We ran HSE06@PBE on Ta3NbO10 (Pm) and found that its calculated band gap is 4.01 eV.
When NaZnHBr2 (#47) (under 5 GPa pressure) is calculated with GGA-PBE, the directionally averaged hole effective mass (harmonic mean) is 0.799 mₑ.
We ran GGA-PBE on AuSiAs (#216) (remark: without LO-TO splitting) and found that its top zone-centre optical mode is 163 1/cm.
We ran r2SCANh on wolframite-type scandium tantalate ((100) in-plane biaxial strain of +1.6%) and found that its calculated minimum direct energy gap is 5.412 eV.
When MgH2 (Pa-3) is calculated with r²SCAN, the D_calc is 1.607 g/cc, the average nearest-neighbor distance ⟨dNN⟩ is 1.951 Å, the unit-cell parameter a is 4.774 Å and the shortest distance between magnesium and a neighbouring atom is 1.951 Å. In the lab, MgH2 (P42/mnm) shows a density of 1.45 g/cm³.
When Mg4Hg3O7 (#166) is calculated with GGA-PBE (remark: doubtful), the DOS near EF (about ±0.4 eV) is 0.063 states/eV per atom.
When CaCO3 (calcium carbonate) (#62) (lattice fixed to that of PbCO3) is calculated with HSE06@PBE, the calculated minimum direct energy gap is 6.143 eV.
When La2NiGeO6 (#148) is calculated with r²SCAN, the magnetization M is 0.00 μ_B/atom.
We ran r²SCAN on Sn2WSiO8 (#160) (under 0.5 GPa pressure) and found that its V/N is 26.3 Å³ per atom.
We ran DFT-LDA on Al2Ga2SiO8 (#12) and found that its effective mass of electrons is 0.38 mₑ.
We ran GGA-PBEsol on AlMn (#123) (remark: not the ground state) and found that its V/N is 12.4 Å³ per atom.
We ran GGA-PBE on BaSrZrRuO6 (#47) and found that its D_calc is 6.196 g/cc, its average nearest-neighbor distance ⟨dNN⟩ is 2.194 Å, its unit-cell parameter a is 4.109 Å, its unit cell dimension b is 5.769 Å, its c-axis length is 5.803 Å and its average Ru-site bond length (6 nearest neighbors) is 2.020 Å.
When WN (tungsten mononitride) (#194) ((0001) in-plane biaxial strain of +3%) is calculated with GGA-PBE, the V/N is 10.7 Å³ per atom. In the lab, unstrained WN (P-6m2) shows a volume of 10.23 Å³/atom (diffraction).
We ran HSE06@PBE on InAl3P2As2 (Pmm2) (-1.6% uniaxial strain along [100]) and found that its calculated minimum direct energy gap is 1.938 eV.
When KNbSe2 (P63/mmc) (-3% biaxial strain in the (0001) plane) is calculated with GGA-PBE, the elastic strain energy is 18.64 meV atom⁻¹ and the mean in-plane stress σ∥ (positive = tensile) is -4.339 GPa.
When TaNb3As2P2 (#8) is calculated with GGA-PBEsol, the distance from phosphorus to the closest atom in its first coordination shell is 2.508 Å and the maximum first-shell P–neighbour separation r_max is 2.535 Å.
We ran GGA-PBEsol on PtAuNi2Si4 (#6) and found that its average Au-site bond length (10 nearest neighbors) is 2.634 Å.
We ran GGA-PBEsol on TaVN2 (#123) (under 2.5 GPa pressure) and found that its V/N is 9.6 Å³ per atom.
We ran GGA-PBEsol on GaAlPSb (#156) (strained +1.12% in shear between [1-100] and [0001]) (remark: without LO-TO splitting) and found that its top zone-centre optical mode is 416 1/cm.
We ran PBE+U on BaVCrO4 (#59) and found that its unit-cell parameter a is 6.069 Å, its unit cell dimension b is 12.38 Å and its c-axis length is 5.302 Å.
We ran GGA-PBE on TiWO5 (#31) ((001) in-plane biaxial strain of -1%) and found that its elastic strain energy is 1.912 meV atom⁻¹ and its mean in-plane stress σ∥ (positive = tensile) is -2.305 GPa.
When Ti3Hf2C2N3 (#8) (under biaxial strain of -4.5% in the (010) plane, other dimensions fixed) is calculated with GGA-PBE, the DOS near EF (about ±0.2 eV) is 0.281 states/eV per atom.
When a 2D slab of MoSeTe is calculated with GGA-PBE, the directionally averaged hole effective mass (harmonic mean) is 0.662 mₑ.
When Hf2ZrCN2 (#12) (C2/m ordering) is calculated with GGA-PBEsol, the formation energy from the elements is -1.70 eV/atom.
When MoNbCN (#6) (lattice fixed to that of TaNbCN) is calculated with r2SCAN+rVV10, the DOS near EF (about ±0.2 eV) is 0.452 states/eV per atom.
We ran r²SCAN on LiCu7O4 (#12) and found that its formation energy from the elements is -0.66 eV/atom.
When GaB2As3 (Imm2) is calculated with HSE06@PBE, the calculated minimum direct energy gap is 1.520 eV.
We ran GGA-PBEsol on As2O5 (arsenic pentoxide) (#43) and found that its unit-cell parameter a is 8.616 Å, its unit cell dimension b is 17.75 Å, its c-axis length is 5.667 Å, its D_calc is 3.524 g/cc, its average nearest-neighbor distance ⟨dNN⟩ is 1.683 Å and its distance from arsenic to the closest atom in its first coordination shell is 1.624 Å. In experiments on As2O5 (phase not stated), the density is 4.32 g/cm³ (amorphous powder).
When ordered Ge0.125Si0.875 (#6) (strained +4.5% in shear between [010] and [100]) is calculated with GGA-PBEsol (remark: without LO-TO splitting), the top zone-centre optical mode is 499 1/cm.
We ran GGA-PBE on a 2D slab of ordered ZrS1.5Se0.5 and found that its ionization energy is 6.08 eV.
We ran GGA-PBEsol on K2WAgF6 (#225) and found that its V/N is 17.4 Å³ per atom.
We ran GGA-PBEsol on CdHg2ZnS4 (#8) (strained +4.5% in shear between [010] and [100]) and found that its calculated band gap is 0.20 eV.